LaMnO3 (Pnma); optB86b-vdW; calculated bandgap energy 0.0 eV [experiment: band gap = 1.3 eV (orthorhombic perovskite)]
titania (TiO2) (P42/nmc), same cell size and shape as HfO2; HSE; calculated Eg (direct) 3.544 eV [experiment: unstrained TiO2 (anatase, I41/amd): smallest direct gap = 3.5 eV]
RhCuAl2 (P4/mmm); GGA-PBE; formation energy per atom -0.6 eV per atom
K2Ni2O3F2 (C2/m); r²SCAN; highest spin magnetic moment among all atomic sites 1.810 μ_B